| Crystal | Symmetry | Case | Method | Remark | Result | observed |
|---|---|---|---|---|---|---|
| ZnPtGe (111) | F-43m | - | DFT-r2SCAN | - | adsorption energy of intact O2 (r²SCAN) -0.71 eV | - |
| Tl4PbTe3 | I4/mcm | - | DFT-HSE06 | - | calculated band gap E_g 0.37 eV | band gap = 0.19 eV (tetragonal, single crystal, ellipsometry / UV-vis diffuse reflectance) |
| SnPbTeSe | R3m | - | HSE06+D3 | - | calculated band gap E_g 0.34 eV | - |
| ZrPbO4 | I4_1/a | - | r2SCAN+rVV10 | - | cell volume per atom 12.1 Å3/atom | - |
| Ga7AlP8 | F-43m | - | DD-r2SCANH with spin-orbit coupling | - | calculated band gap E_g 2.35 eV | - |
| VLiCs2O4 | Cmc2_1 | - | r2SCAN+rVV10 | - | heat of formation -2.50 eV per atom | - |
| Sn8Mn11 | Pnma | - | DFT-r2SCAN | - | volumetric mass density 7.21 g/cm^3; decomposition energy ΔE_d (compound minus competing phases) 89 meV/atom; cohesive energy (E_coh) 3.21 eV per atom; electronic DOS g(E_F) 0.62 per eV per atom | - |
| PbAg7Ba8Te8F8 | I-4m2 | - | r2SCAN+rVV10 | - | heat of formation -2.15 eV per atom | - |
| Cu16Fe8RhSi7Se32 | C2 | - | DFT-r2SCAN | - | magnetization M 0.00 μB per atom | - |
| TlAsTe2 | R3m | - | r2SCAN+rVV10 | - | flatness of the Wulff construction 1 | - |
| Y4CuTe3 | Cmmm | - | r2SCAN+rVV10 | - | magnetization M 0.05 μB per atom | - |
| NbBa2O4 | I4/mmm | - | DFT-PBEsol | - | K_0 124 GPa | - |
| Y2AsS | R-3m | (10-14) surface | r2SCAN+rVV10 | - | vacuum work function 2.79 eV | - |
| IrTe7Se32 | P1 | - | r2SCAN+rVV10 | - | heat of formation 0.09 eV per atom | - |
| Nb5Ra5O17 | Immm | - | DFT-r2SCAN | - | heat of formation -3.07 eV per atom | - |
| PtYGd | Pnma | - | DFT-r2SCAN | - | site magnetic moment (max.) 7.16 Bohr magnetons; saturation magnetic polarisation J_s 0.00 T; modulus of the electron spin polarization P(E_F) 0.00 %; energetic preference for ferromagnetism over the lowest-lying alternative ordering -11 meV per magnetic atom | - |
| Nd3FeO6 | Cmc21 | (110) surface | DFT-r2SCAN | 4f levels left out | electron affinity at the semilocal level 2.05 eV; semi-local DFT ionization potential (IP) 4.61 eV | - |
| La24DyGa7O48 | Cm | - | DFT-r2SCAN | - | cell volume per atom 15.9 Å3/atom | - |
| Ni3Fe3B2 (10-3) | P2_1 | - | DFT-r2SCAN | - | surface energy 2.47 J/m² | - |
| ordered Ca3Fe2Zr1.75Ti0.25SiO12 | P-1 | - | r2SCAN+U | - | volumetric mass density 4.15 g/cm^3; decomposition energy ΔE_d (compound minus competing phases) 2 meV/atom | - |
| SrAuSn3 | I4mm | - | DFT-r2SCAN | - | magnetization M 0.00 μB per atom | - |
| SnAu2Nd | P6_3/mmc | - | DFT-r2SCAN | - | K_0 91 GPa | - |
| TlSe-type InTlSe2 | - | - | an optimally tuned hybrid (PBE-based) | - | tuned fraction of short-range exact exchange 26.4 %; WF spread Ω for the orbital used to tune the hybrid 3.31 Å² | - |
| ZrTe5 (010) | Cmcm | - | r2SCAN+D4 | - | vacuum work function 4.40 eV | - |
| V2O3 | C2/c | - | DFT-r2SCAN | - | magnetization M 0.00 μB per atom | - |
| Al3SrSi | I4mm | - | DFT-r2SCAN | - | heat of formation -0.26 eV per atom | - |
| InMn4Ti5 | P4/mmm | - | DFT-r2SCAN | - | heat of formation -0.15 eV per atom | - |
| Co2Si | Pnma | (001) surface, slab: large | DFT-r2SCAN | - | r²SCAN adsorption energy of O -0.63 eV | - |
| La2I2Br | R-3m | - | r2SCAN+rVV10 | - | elastic shear modulus 8 GPa; modulus of elasticity in tension 21 GPa | - |
| MgIn2SnAs4 | I-42m | - | r2SCAN+rVV10 | - | K_0 58 GPa | - |
| Sc3BiS6 | P2_1/m | - | r2SCAN+rVV10 | - | volumetric mass density 4.29 g/cm^3; decomposition energy ΔE_d (compound minus competing phases) 35 meV/atom; cohesive energy (E_coh) 5.10 eV per atom | - |
| Sr3Zn4Sn4 | Immm | - | r2SCAN+rVV10 | - | magnetization M 0.00 μB per atom | - |